PET-MAD-S 1.6 (machine-learned potential) run on rhombohedral HgCdSeTe in R3m, rhombohedral, (0001) in-plane biaxial strain of +1% (remark: without LO-TO splitting) finished: highest zone-center phonon frequency = 157 cm⁻¹
r2SCAN run on orthorhombic TiGeO4 in Cmmm, orthorhombic (remark: without LO-TO splitting) finished: highest zone-center phonon frequency = 826 cm⁻¹
PBE run on tetragonal NbVC2 in P4/mmm, tetragonal (remark: without LO-TO splitting) finished: highest zone-center phonon frequency = 649 cm⁻¹
PBE run on cubic HgCsCl3 in Pm-3m, cubic, under uniaxial strain of +0.75% in the [110] direction (remark: without LO-TO splitting) finished: highest zone-center phonon frequency = 192 cm⁻¹
PET-OMAD-S (machine-learned potential) run on Cd4SSe2Te in P3m1 (remark: without LO-TO splitting) finished: highest zone-center phonon frequency = 266 cm⁻¹
PBEsol run on tetragonal Sn4C3Ge in P-4m2, tetragonal (remark: without LO-TO splitting) finished: highest zone-center phonon frequency = 564 cm⁻¹
PBEsol run on Cu3Au-type Cu3Pd (remark: without LO-TO splitting) finished: highest zone-center phonon frequency = 250 cm⁻¹
PBEsol run on trigonal ordered Ga0.75Al0.25As in P3m1, trigonal, +3.6% uniaxial deformation along [0001], cell otherwise fixed (remark: without LO-TO splitting) finished: highest zone-center phonon frequency = 342 cm⁻¹
PBEsol run on trigonal Zn2SrPAs in P3m1, trigonal (remark: without LO-TO splitting) finished: highest zone-center phonon frequency = 260 cm⁻¹
PBE run on trigonal Sn3SeTe2 in P-3m1, trigonal, (0001) in-plane biaxial strain of -0.75% (remark: without LO-TO splitting) finished: highest zone-center phonon frequency = 138 cm⁻¹
LDA run on orthorhombic BN (boron nitride) in Fmm2, orthorhombic, under biaxial strain of +1.5% in the (010) plane, other dimensions fixed (remark: without LO-TO splitting) finished: highest zone-center phonon frequency = 1313 cm⁻¹ [measured: unstrained BN (hexagonal, P63/mmc): highest zone-centre phonon 1370 cm⁻¹ (Lorentz oscillator parameters from literature infrared data)]
PET-OMAD-S (machine-learned potential) run on orthorhombic PNbAs2I2 in Imm2, orthorhombic (remark: without LO-TO splitting) finished: highest zone-center phonon frequency = 330 cm⁻¹
r2SCAN run on CsCl-type PdLi in Pm-3m, -1% biaxial strain in the (001) plane (remark: without LO-TO splitting) finished: highest zone-center phonon frequency = 396 cm⁻¹
GFN1-xTB (tight binding) run on In4P3As in R-3m (remark: without LO-TO splitting) finished: highest zone-center phonon frequency = 285 cm⁻¹
PET-MAD-S 1.6 (machine-learned potential) run on trigonal AlScYN3 in P3m1, trigonal (remark: without LO-TO splitting) finished: highest zone-center phonon frequency = 706 cm⁻¹
PBE run on tetragonal Al2LuLaO6 in P4/mmm, tetragonal (remark: without LO-TO splitting) finished: highest zone-center phonon frequency = 818 cm⁻¹
MACE-MPA-0+D3(BJ) (machine-learned potential) run on rhombohedral Al3ScO6 in R3, rhombohedral (remark: without LO-TO splitting) finished: highest zone-center phonon frequency = 726 cm⁻¹
PBE run on hexagonal MoP (molybdenum phosphide) in P-6m2, hexagonal (remark: without LO-TO splitting) finished: highest zone-center phonon frequency = 398 cm⁻¹ [measured: highest zone-centre phonon 409 cm⁻¹ (single crystal, Raman at room temperature)]
PBEsol run on hexagonal RhLi in P-6m2, hexagonal, (0001) in-plane biaxial strain of -3% (remark: without LO-TO splitting) finished: highest zone-center phonon frequency = 445 cm⁻¹
PBE run on trigonal Al2GaPAs2 in P3m1, trigonal, under biaxial strain of +2.25% in the (0001) plane, other dimensions fixed (remark: without LO-TO splitting) finished: highest zone-center phonon frequency = 406 cm⁻¹
PET-MAD-S 1.6 (machine-learned potential) run on rhombohedral TiCdPAs in R3m, rhombohedral, (0001) in-plane biaxial strain of +1% (remark: without LO-TO splitting) finished: highest zone-center phonon frequency = 423 cm⁻¹
SevenNet-0 (machine-learned potential) run on InNi2Sb in P-6m2 (remark: without LO-TO splitting) finished: highest zone-center phonon frequency = 215 cm⁻¹
PBE run on monoclinic MoW2Nb in P2/m, monoclinic (remark: without LO-TO splitting) finished: highest zone-center phonon frequency = 256 cm⁻¹
PBE run on wurtzite CdTe in P63mc, -3% biaxial strain in the (0001) plane (remark: without LO-TO splitting) finished: highest zone-center phonon frequency = 141 cm⁻¹ [measured: unstrained CdTe (F-43m): highest zone-centre phonon 141 cm⁻¹ (Raman scattering)]
LDA run on cubic ordered In0.75Ga0.25P in I-43m, cubic (remark: without LO-TO splitting) finished: highest zone-center phonon frequency = 309 cm⁻¹
PET-OMAD-S (machine-learned potential) run on monoclinic W2Ta2Ge3Si5 in Pm, monoclinic (remark: without LO-TO splitting) finished: highest zone-center phonon frequency = 356 cm⁻¹
PBE run on trigonal Mg2CaAs2 in P-3m1, trigonal (remark: without LO-TO splitting) finished: highest zone-center phonon frequency = 269 cm⁻¹
PBE run on hexagonal PtNa2 in P6_3/mmc, hexagonal (remark: without LO-TO splitting) finished: highest zone-center phonon frequency = 218 cm⁻¹
rigid-ion Morse (force field) run on monoclinic Sn2GeSiO8 in C2/m, monoclinic (remark: without LO-TO splitting) finished: highest zone-center phonon frequency = 929 cm⁻¹
rigid-ion Morse (force field) run on tetragonal ZrO2 (zirconia) in P4_2/nmc, tetragonal (remark: doubtful: the result may have an error that comes from the set-up or the analysis; without LO-TO splitting) finished: highest zone-center phonon frequency = 913 cm⁻¹ [measured: highest zone-centre phonon 648 cm⁻¹ (tetragonal, powder, Raman spectroscopy)]
SevenNet-l3i5 (machine-learned potential) run on orthorhombic CdSbSnBr in Pmmn, orthorhombic (remark: without LO-TO splitting) finished: highest zone-center phonon frequency = 130 cm⁻¹
r2SCAN run on Hg2SSe in P63mc (remark: without LO-TO splitting) finished: highest zone-center phonon frequency = 254 cm⁻¹